DFT results

Formula  Symmetry  System  lab value  Theory  V/N [Å^3/atom]
BiInSb2Se6  Cm  -  -  rVV10  28.4
AlNbRhW  P4mm  -  -  r²SCAN  15.5
SrTiPt2Ga  I-4m2  -  -  r²SCAN  20.1
AsIn2P  Pmn21  -  -  PET-OMAD-S (machine-learned potential)  26.8
Cr3WSb8  P422  -3.6% biaxial strain in the (110) plane  -  r²SCAN  20.8
Cs4InF5  I4  -  -  PET-MAD-S 1.6 (machine-learned potential)  25.7
CaGa2PdPt  I-4m2  -  -  PET-OMat-S (machine-learned potential)  19.1
stannite CuInMn2Se4  -  -1.5% biaxial strain in the (001) plane  -  r²SCAN+rVV10  24.1
CuKS  Cmcm  -  -  AM05  31.4
HfS3Se5Sn3  P3m1  +1.5% uniaxial strain along [11-20]  -  SevenNet-0+D3(BJ) (machine-learned potential)  23.9
BaCO3  R3m  -1% biaxial strain in the (0001) plane  unstrained BaCO3 (Pnma): volume = 15.23 Å³/atom (diffraction)  OFR2  14.5
HfIr2Sc  Cmmm  -  -  r²SCAN  17.0
CuMn  P4/mmm  -  -  GGA-PBEsol  11.7
Al2Co2Si  P-3m1  -2% uniaxial strain along [0001]  -  HISS  12.1
S4SnZn2  I-42m  -  -  PET-OMat-S (machine-learned potential)  23.3
AsBe4Na4P3  Imm2  -  -  GGA-PBEsol  17.3